First-principles data

crystal & space group & case & method & remark & result & experiment \\
\hline
TiPtAl & P6$_{3}$/mmc & +2.4% [11$\bar{2}$0] uniaxial strain, lateral dimensions fixed & EAM (force field) & - & strain energy 5.153 meV/atom; tension-positive uniaxial stress 4.158 GPa & - \\
CaLaGa4 & Imm2 & - & PBEsol & - & Debye temperature derived from elastic moduli 291.3 K & - \\
CoIn2Cu & P4/mmm & - & LDA & not the ground state & computed E$_{gap}$ 0.00 eV & - \\
Mo$_{5}$W & P4/mmm & in the Ta$_{5}$W lattice & PBEsol & - & ρλ along the c-axis 7.623 10⁻¹⁶ Ω m² & - \\
CdGeBr$_{6}$ & R$\bar{3}$ & in the CdSiBr$_{6}$ lattice & DD-r²SCANH & - & computed lowest direct bandgap 1.998 eV & - \\
In2TlAl2Sb5 & Imm2 & - & optB86b-vdW & - & computed E$_{gap}$ 0.00 eV & - \\
Ge4SF6 & R3 & - & N12-SX & - & computed lowest direct bandgap 4.359 eV & - \\
BeZn$_{3}$SSe$_{3}$ & P3m1 & - & HSE06 & doubtful: it includes the strain energy of another functional's geometry & formation energy -0.87 eV atom⁻¹ & - \\
Pb$_{4}$GeS$_{4}$Se & R3m & in the Pb$_{4}$SnS$_{4}$Se lattice & SevenNet-l3i5 (machine-learned potential) & without LO-TO splitting & top zone-centre optical mode 227 cm-1 & - \\
GaB$_{3}$As$_{3}$Sb & Cm & - & HSE06 & - & near-Fermi-level density of states (DOS, window half-width ≈ 0.2 eV) 0.027 states/eV per atom & - \\
AsCl2Br & P1 & - & rVV10 & - & lowest optical-branch frequency at the BZ center (negative for an imaginary mode) 55.69 cm-1 & - \\
Ti2Sn2Te3SSe4 & P1 & - & HSE06 & - & computed lowest direct bandgap 1.099 eV & - \\
LaPt$_{2}$Al & R$\bar{3}$m & - & HSE06 & - & near-Fermi-level density of states (DOS, window half-width ≈ 0.2 eV) 0.439 states/eV per atom; average v$_{F}$ 6.453 10⁵ m/s; Voigt–Reuss–Hill shear modulus 37.00 GPa; VRH Young's modulus 99.64 GPa; elastic tensor component C$_{11}$ 182.1 GPa; elastic tensor component C$_{12}$ 86.47 GPa & - \\
CoBiTe & Pmn2$_{1}$ & - & r2SCAN & - & near-Fermi-level density of states (DOS, window half-width ≈ 0.2 eV) 0.388 states/eV per atom & - \\
AlB2-type ScB$_{2}$ & - & uniaxially strained by +3% along [0001] & LDA & without LO-TO splitting & top zone-centre optical mode 794 cm-1 & - \\
B2 ScZn & Pm-3m & - & r²SCAN+SOC & - & volume per atom 18.5 Å³ per atom & volume 18.80 Å³/atom (diffraction) \\
PtZn$_{2}$Ge & P6$_{3}$/mmc & - & r2SCAN & - & formation energy -0.27 eV atom⁻¹ & - \\
Ga2Al2BSb5 & R3m & - & PBEsol & - & volume per atom 26.6 Å³ per atom & - \\
PbSi$_{4}$C & Imm2 & - & LDA+SOC & doubtful: it includes the strain energy of another functional's geometry & formation energy 0.50 eV atom⁻¹ & - \\
Mg2Ag6B & Fm-3m & - & BEEF-vdW & - & volume per atom 17.8 Å³ per atom & - \\
Mg$_{3}$CdTe$_{4}$ & P$\bar{4}$3m & at 2 GPa & PET-OMat-S (machine-learned potential) & - & average lattice thermal conductivity at 300 K 4.424 W/m-K; mean phonon thermal conductivity κ$_{ph}$ at 300 K, excluding phonon-isotope scattering 4.508 W/m-K & - \\
Rh2PdZn3 & P4/mmm & - & PET-OMAD-S (machine-learned potential) & - & lowest optical-branch frequency at the BZ center (negative for an imaginary mode) 105.2 cm-1 & - \\
Au9CdIn2 & P-3m1 & - & r2SCAN & - & lowest optical-branch frequency at the BZ center (negative for an imaginary mode) 23.08 cm-1 & - \\
InZrF5 & Imm2 & - & r2SCAN & - & computed E$_{gap}$ 3.68 eV & - \\